Sc6AsP2Sb3 in C2/m | r²SCAN | cell parameter a 6.824 Å | length of lattice vector b 11.81 Å | c-axis length 6.988 Å | ρ 4.812 g cm⁻³ | average nearest-neighbor distance ⟨d_NN⟩ 2.750 Å | conventional unit cell angle β 109.0 deg
Sb2O2Se in Immm, external pressure of 1 GPa | r²SCAN | cell parameter a 3.823 Å | length of lattice vector b 4.118 Å | c-axis length 13.01 Å | ρ 5.746 g cm⁻³ | average nearest-neighbor distance ⟨d_NN⟩ 2.365 Å | minimum distance from Se to its nearest neighbors 2.859 Å
RuAuF6 in R-3 | PBEsol | cell parameter a 5.193 Å | c-axis length 14.78 Å | ρ 5.946 g cm⁻³ | average nearest-neighbor distance ⟨d_NN⟩ 1.951 Å
Mg3Al2P4 in C2/c, external pressure of 6 GPa | HSE06 | cell parameter a 11.67 Å | length of lattice vector b 8.569 Å | c-axis length 6.515 Å | ρ 2.556 g cm⁻³ | average nearest-neighbor distance ⟨d_NN⟩ 2.393 Å | minimum distance from Al to its nearest neighbors 2.299 Å
In5C3N in P63mc | r²SCAN | cell parameter a 3.708 Å | c-axis length 25.34 Å | ρ 6.869 g cm⁻³ | average nearest-neighbor distance ⟨d_NN⟩ 2.198 Å
Rb3TaTe4 in I-43m | HSE06 | cell parameter a 8.919 Å | ρ 4.437 g cm⁻³ | average nearest-neighbor distance ⟨d_NN⟩ 3.000 Å | minimum distance from Te to its nearest neighbors 2.615 Å | longest Te bond length in the first coordination shell 2.615 Å
PtCu3Al6 in P3m1, -1.2% biaxial strain in the (0001) plane | r²SCAN | cell parameter a 4.107 Å | c-axis length 10.06 Å | ρ 6.186 g cm⁻³ | average nearest-neighbor distance ⟨d_NN⟩ 2.464 Å | minimum distance from Al to its nearest neighbors 2.423 Å | longest Al bond length in the first coordination shell 2.994 Å
BaSrIn4O8 in Pm, external pressure of 4 GPa | r²SCAN | cell parameter a 6.290 Å | length of lattice vector b 4.276 Å | c-axis length 7.875 Å | ρ 6.494 g cm⁻³ | average nearest-neighbor distance ⟨d_NN⟩ 2.209 Å | minimum distance from O to its nearest neighbors 2.141 Å
VWAl in P3m1 | r²SCAN | cell parameter a 4.355 Å | c-axis length 2.683 Å | ρ 9.866 g cm⁻³ | average nearest-neighbor distance ⟨d_NN⟩ 2.638 Å
TaNbW6 in P4/mmm | r²SCAN | cell parameter a 4.522 Å | c-axis length 6.400 Å | ρ 17.47 g cm⁻³ | average nearest-neighbor distance ⟨d_NN⟩ 2.769 Å
CsAgS3 in C2/c, biaxial ε_∥ = +1%, (001) plane | HSE06 | cell parameter a 6.284 Å | length of lattice vector b 13.91 Å | c-axis length 7.667 Å | ρ 3.587 g cm⁻³ | average nearest-neighbor distance ⟨d_NN⟩ 2.426 Å | minimum distance from Ag to its nearest neighbors 2.369 Å
GdCuIn in P-62m | PBEsol | cell parameter a 7.380 Å | c-axis length 3.950 Å | ρ 8.973 g cm⁻³ | average nearest-neighbor distance ⟨d_NN⟩ 2.822 Å; vs experiment: a = 7.463, c = 3.996 Å
CoAg4Cu3 in Pm | PBEsol | cell parameter a 5.554 Å | length of lattice vector b 2.719 Å | c-axis length 7.419 Å | ρ 10.09 g cm⁻³ | average nearest-neighbor distance ⟨d_NN⟩ 2.596 Å | conventional unit cell angle β 90.71 deg
MnCoZn2 in I4/mmm, at 3 GPa | r²SCAN | cell parameter a 3.624 Å | c-axis length 7.604 Å | ρ 8.136 g cm⁻³ | average nearest-neighbor distance ⟨d_NN⟩ 2.562 Å
MgAg2SnSe4 in I-42m | HSE06 | cell parameter a 5.943 Å | c-axis length 12.49 Å | ρ 5.079 g cm⁻³ | average nearest-neighbor distance ⟨d_NN⟩ 2.584 Å | minimum distance from Se to its nearest neighbors 2.550 Å | longest Se bond length in the first coordination shell 2.660 Å
Nb8Ta3AlMo4 in Pm-3m | r²SCAN | cell parameter a 6.509 Å | ρ 10.22 g cm⁻³ | average nearest-neighbor distance ⟨d_NN⟩ 2.814 Å